DFT results

rVV10 gives HgHCl in P1 an electron effective mass of 0.55 mₑ.
HSE predicts that Sn3S2Se2Te2 in P3m1 (remark: doubtful: it includes the strain energy of another functional's geometry) has a formation energy per atom of -0.24 eV/atom.
r²SCAN gives Ti2Hg in I4/mmm a minimum optical phonon frequency ω_min at the Γ point (imaginary modes negative) of 94.31 1/cm.
GGA-PBEsol predicts that Cs6B2SO5 in Pm has an orientationally averaged electronic relative permittivity ε_r,∞ of 2.590 and an orientationally averaged refractive index in the long-wavelength limit of 1.609.
HSE predicts that Ra2MgSeO6 in Fm-3m has a formation energy per atom of -1.92 eV/atom.
PET-OMAD-S (machine-learned potential) predicts that Rb2ZrCl2I4 in C2/m (+1% (001) biaxial strain) (remark: without LO-TO splitting) has a maximum zone-center phonon frequency (no LO-TO splitting) of 308 1/cm.
PET-OMAD-S (machine-learned potential) gives PdGaSn in F-43m an average volume per atom of 19.6 Å³/atom.
HSEsol gives InGa3N2As2 in R3m a theoretical band gap E_g of 0.00 eV.
HSE predicts that SrMgIn4Pd2 in Immm has a theoretical band gap E_g of 0.00 eV.
GGA-PBEsol predicts that WRu3Al2 in P4/mmm (+2% biaxial strain in the (100) plane) has an average volume per atom of 14.0 Å³/atom.
GGA-PBEsol gives zinc-blende lead selenide an average volume per atom of 39.1 Å³/atom. In the lab, PbSe (Fm-3m) shows a volume of 28.67 Å³/atom (298 K, diffraction).
PET-MAD-S 1.6 (machine-learned potential) predicts that Ga3N2As in P3m1 (-2% biaxial strain in the (10-10) plane) has an average volume per atom of 14.3 Å³/atom.
r2SCAN+SOC gives SrPd2GaP in I4mm an electronic density of states near the Fermi level (within about 0.2 eV) of 0.530 states/eV per atom.
TPSS gives CaCuMgSi2 in I-4m2 (lattice parameters set to CaAgMgSi2 values) a theoretical band gap E_g of 0.00 eV.
GGA-PBEsol gives NbRuP in F-43m (remark: doubtful: the gap is so narrow that the bands may be inverted) an electron effective mass of 0.27 mₑ.
vdW-DF3-opt1 predicts that ZrTi5N6 in P4/mmm has an average volume per atom of 9.9 Å³/atom.
r²SCAN predicts that HfZrCGe in P-6m2 has a formation energy per atom of -0.93 eV/atom.
DFT-LDA gives BeCdSn2P4 in I-4 a hole conductivity effective mass (directional harmonic mean) of 0.160 mₑ.
SCAN0 predicts that AuLiCuPSe4 in I-4 has an average volume per atom of 21.7 Å³/atom.
DFT-LDA predicts that RbSiH3 in P21/m (remark: without LO-TO splitting) has a maximum zone-center phonon frequency (no LO-TO splitting) of 1869 1/cm.
GGA-PBEsol gives BaTa2F6 in P-31m a Hill-averaged shear modulus G_H of 42.04 GPa, a Hill-averaged Young's modulus of 110.2 GPa, an elastic stiffness c11 of 172.1 GPa, an elastic stiffness c12 of 79.05 GPa and an elastic stiffness c13 of 60.65 GPa.
rev-vdW-DF2 gives magnesium metagermanate (MgGeO3) in Pmma (remark: without LO-TO splitting) a maximum zone-center phonon frequency (no LO-TO splitting) of 842 1/cm. Experiment gives MgGeO3 (R-3) a highest zone-centre phonon of 722 cm⁻¹ (powder, Raman and infrared spectroscopy).
SevenNet-0 (machine-learned potential) gives AuAgF6 in P312 an elastic stiffness c44 of 9.56 GPa, a Poisson's ratio (Voigt–Reuss–Hill average) of 0.380, a v_L (polycrystal) of 2.562 km s⁻¹, a transverse wave speed c_T in a polycrystalline solid of 1.129 km s⁻¹ and a Debye temperature derived from elastic moduli of 153.6 K.
GGA-PBEsol predicts that cadmium selenide (CdSe) in R3m (remark: without LO-TO splitting) has a maximum zone-center phonon frequency (no LO-TO splitting) of 196 1/cm.